Computed values

ordered Sr0.5Ca0.5Br2 (R-3m)
functional: vdW-DF3-opt2
volume: 33.9 Å³ per atom

HfMgF6 (Fm-3m)
functional: r2SCAN0
volume: 15.5 Å³ per atom

V2BeO4 (Fd-3m)
functional: GGA-PBE
volume: 8.9 Å³ per atom

CaRh2O4 (Pnma)
functional: r2SCAN meta-GGA
volume: 10.8 Å³ per atom
experiment: volume 10.48 Å³/atom (diffraction)

Rh3AgZn4 (P4/mmm)
functional: r2SCAN meta-GGA
volume: 13.7 Å³ per atom

thortveitite-type Mg2As2O7 (C2/m)
functional: GGA-PBE
volume: 12.3 Å³ per atom
experiment: volume 11.77 Å³/atom (diffraction)

Na3Si5B36O12(BO3) (Cm)
functional: r2SCAN+rVV10
volume: 9.1 Å³ per atom

PrSeI (Pnma)
functional: GGA-PBE
volume: 31.3 Å³ per atom

Cr2RbF6 (Imma)
functional: r2SCAN+U
volume: 15.5 Å³ per atom

2H-SnS2 (P-3m1)
functional: r2SCAN+rVV10
volume: 23.1 Å³ per atom

AgBiOS (P4/nmm)
functional: r2SCAN+rVV10
volume: 17.6 Å³ per atom

FeSe (I-4m2)
functional: r2SCAN+rVV10
volume: 22.0 Å³ per atom
experiment: FeSe (P4/nmm): volume 19.65 Å³/atom (293 K, diffraction)

In4ZnCoSr (P4/mmm)
functional: r2SCAN meta-GGA
volume: 23.0 Å³ per atom

RbCaAs (Pnma)
functional: r2SCAN+rVV10
volume: 31.4 Å³ per atom

LiNaSiF6 (P312)
functional: HSE06 hybrid DFT
volume: 11.5 Å³ per atom

La2RhPt4Si3 (Ibam)
functional: r2SCAN meta-GGA
volume: 18.4 Å³ per atom

K2RbAs7 (P1)
functional: r2SCAN+rVV10
volume: 31.9 Å³ per atom

cubic CsClO4
functional: r2SCAN meta-GGA
volume: 20.5 Å³ per atom
experiment: volume 21.01 Å³/atom (diffraction)

RbSbAs (C2/m), no spin
functional: r2SCAN+rVV10
volume: 35.0 Å³ per atom

BiRb3O4 (P-421c)
functional: GGA-PBE
volume: 24.2 Å³ per atom

CrMgN2 (I-42d)
functional: GGA-PBE
volume: 11.8 Å³ per atom

NiBaO2 (R-3m)
functional: r2SCAN+U
volume: 14.0 Å³ per atom
experiment: NiBaO2 (Cmcm): volume 15.58 Å³/atom (diffraction)

HgRb2S2 (Ibam)
functional: r2SCAN meta-GGA
volume: 32.4 Å³ per atom

Mg2NiCu (Fm-3m)
functional: GGA-PBE
volume: 14.9 Å³ per atom